First-principles data

| Crystal | Space group | Functional | Volume [Å³/atom] | observed |
|---|---|---|---|---|
| Heusler Ni2MnSn | Fm-3m | LAK | 14 | volume = 13.85 Å³/atom (diffraction) |
| K2O2 (potassium peroxide) | #64 | revPBE | 21 | volume = 19.10 Å³/atom (diffraction) |
| Ba2YGaTe5 | #36 | DFT-PBE | 37 | volume = 34.73 Å³/atom (153 K, diffraction) |
| Ca4LaO(BO3)3 | Cm | DFT-r2SCAN | 13 | volume = 13.01 Å³/atom (diffraction) |
| KZn4(BO3)3 | P2/c | DFT-HSE06 | 13 | volume = 12.70 Å³/atom (diffraction) |
| Cr2GaC (chromium gallium carbide) | #194 | DFT-HSE06 | 12 | - |
| hexagonal lanthanum bromide | - | DFT-PBE | 32 | volume = 30.98 Å³/atom (diffraction) |
| rock-salt europium selenide | #225 | B3LYP | 31 | volume = 29.66 Å³/atom (diffraction) |
| Rb2CuCl4 (rubidium tetrachlorocuprate) | #64 | HSEsol | 28 | volume = 28.70 Å³/atom (diffraction) |
| Ba2InSbSe5 | #36 | BEEF-vdW | 32 | volume = 29.56 Å³/atom (153 K, diffraction) |
| NaH3Se2O6 | P21/c | rev-vdW-DF2 | 12 | - |
| B2 nitinol | #221 | MACE-MPA-0 (a learned potential that was trained on PBE), at its own relaxed structure and not DFT's | 14 | TiNi (P21/m): volume = 13.70 Å³/atom (diffraction) |